Calculated properties

With PBEsol, we obtain for cubic barium metatitanate (Pm-3m) (under biaxial strain of +3% in the (001) plane) a directionally averaged hole effective mass (harmonic mean) of 1.165 m_0.
Calculations on cubic perovskite lead metastannate (Pm-3m) with r2SCAN yield a theoretical lowest direct bandgap of 3.298 eV. Measurements on PbSnO3 (Fd-3m) find a band gap of 2.8 eV (powder, UV-vis diffuse reflectance).
With r2SCAN, we obtain for α′-Ag3In a lowest ω_opt(Γ) (< 0 if imaginary) of 89.44 cm⁻¹.
With rev-vdW-DF2, we obtain for PbHfO2S (P4/mmm) (at 10 GPa) an electron effective mass m* of 0.16 m_0.
Calculations on Mn2Ge2Se3Te (Pm) with rev-vdW-DF2 yield a shortest Se–neighbor distance in the first coordination shell of 2.624 Å and a largest Se–ligand distance in the first coordination shell of 3.045 Å.
Calculations on monoclinic YScN2 (P2/m) with PET-OMat-S (machine-learned potential) yield an energy difference ΔE with respect to the C2/m ordered configuration of 24.82 meV atom⁻¹.
With LAK, we obtain for trigonal ordered Sn0.625Si0.375 (P3m1) (under biaxial strain of +0.75% in the (0001) plane) an electronic DOS in a window of about ±0.2 eV centered on the Fermi energy of 0.106 states/eV per atom.
Calculations on orthorhombic GaAl2Sb3 (Imm2) (+1.5% [010] uniaxial strain) with PBEsol (remark: doubtful) yield a static dielectric constant ε0 of 16.
Calculations on monoclinic SnSi5Ge6 (Pm) (-0.8% [100] uniaxial strain) with LDA (remark: doubtful: the gap is so narrow that the bands may be inverted) yield a directionally averaged hole effective mass (harmonic mean) of 0.130 m_0.
Calculations on hcp Ni (P63/mmc) with MEAM (force field) yield a Debye temperature ΘD from the average sound velocity of 474.6 K. In the lab, Ni (Fm-3m) shows a Debye temperature of 441 K (calorimetric, from heat capacity at moderate temperatures).
Calculations on CdZnSeTe (R3m) with HSE06@PBE yield a theoretical Eg of 1.4 eV.
Calculations on orthorhombic ordered Hf0.5Ti0.5Si2 (Amm2) with PBEsol yield an electronic DOS in a window of about ±0.2 eV centered on the Fermi energy of 0.226 states/eV per atom.